According to GW (G0W0 from r²SCAN), BiCuSeTe in R-3m, no. 166 has a computed E<sub>g</sub> of 0.7 eV.

According to LAK, MgCd<sub>3</sub>SeTe<sub>3</sub> in P3m1, no. 156 (+1.5% axial strain in the [11-20] direction) has a computed E<sub>g</sub> of 1.0 eV.

According to PET-OMAD-S (machine-learned potential), MgSO<sub>4</sub> in Cmcm, no. 63 (pressure: 7.5 GPa) (remark: without LO-TO splitting) has a highest Γ-point phonon frequency of 1274 cm-1. Measurements on MgSO4 (Pnma) at ambient pressure find a highest zone-centre phonon of 1256 cm⁻¹ (powder, Raman spectroscopy).

According to LDA, Hf<sub>2</sub>Ta<sub>2</sub>CN<sub>2</sub> in Imm2, no. 44 has a formation energy per atom of -1.3 eV atom⁻¹.

According to r²SCAN+D3(BJ), HfZrO in P3m1, no. 156 has an average volume per atom of 16 Å³/atom.

At the MACE-MPA-0 (machine-learned potential) level, D03 Fe<sub>3</sub>Ge ((110) in-plane biaxial strain of +2%) shows a lowest zone-center optical phonon frequency (negative if imaginary) of 177.1 cm-1.

At the HSE06+D3 level, CNH6F in R3m (+0.5% biaxial strain in the (0001) plane) shows a lowest zone-center optical phonon frequency (negative if imaginary) of 127.1 cm-1.

At the r²SCAN level, BiTaO<sub>4</sub> in P2/c, no. 13 shows an average ε<sub>∞</sub> of 5.728 and a n<sub>∞</sub> (orientational average) of 2.393.

According to PBEsol, Pb<sub>2</sub>SiGeC<sub>2</sub> in P3m1, no. 156 has an electronic density of states near the Fermi level (within about 0.4 eV) of 0.260 states/eV per atom, a polycrystalline shear modulus in the Voigt-Reuss-Hill approximation of 24.62 GPa, an E<sub>Hill</sub> of 65.13 GPa, an elastic modulus C<sub>11</sub> of 161.7 GPa, an elastic modulus C<sub>12</sub> of 54.46 GPa and an elastic modulus C<sub>13</sub> of 15.48 GPa.

At the PBEsol level, Hf4Ir4Bi3Sb in P-43m shows a polycrystalline shear modulus in the Voigt-Reuss-Hill approximation of 62.97 GPa, an E<sub>Hill</sub> of 166.3 GPa, a maximum phonon frequency at Γ (simulation cell) of 186.5 cm-1, an E<sub>mix</sub> (ref. HfIrSb and HfIrBi, both F-43m) of 2.346 meV atom⁻¹, a ν<sub>H</sub> of 0.320 and a longitudinal sound velocity v<sub>l</sub> (polycrystalline) of 4.064 km/s.

At the r²SCAN level, Pb<sub>3</sub>ZnTe<sub>4</sub> in C2/m, no. 12 (fixed Pb<sub>3</sub>CdTe<sub>4</sub> cell) shows a computed minimum direct band gap of 0.982 eV.

At the r²SCAN level, AgZnInSeS2 in P1 shows a computed E<sub>g</sub> of 0.7 eV.

At the r²SCAN level, Mg<sub>5</sub>CdS<sub>6</sub> in Cm, no. 8 shows a maximum phonon frequency at Γ (simulation cell) of 349.0 cm-1 and an E<sub>mix</sub> (ref. CdS and MgS, both F-43m) of -0.285 meV atom⁻¹.

According to AM05, Sc<sub>2</sub>SiTe in R-3m, no. 166 has a formation energy per atom of -1.0 eV atom⁻¹.

According to r²SCAN, Sc<sub>3</sub>Cu<sub>2</sub>Zn in P4/mmm, no. 123 (+0.5% axial strain in the [110] direction) (remark: without LO-TO splitting) has a highest Γ-point phonon frequency of 240 cm-1.

At the r²SCAN level, Ta<sub>4</sub>NiIr<sub>7</sub> in C2/m, no. 12 ((001) in-plane biaxial strain of -2%) (remark: without LO-TO splitting) shows a highest Γ-point phonon frequency of 223 cm-1.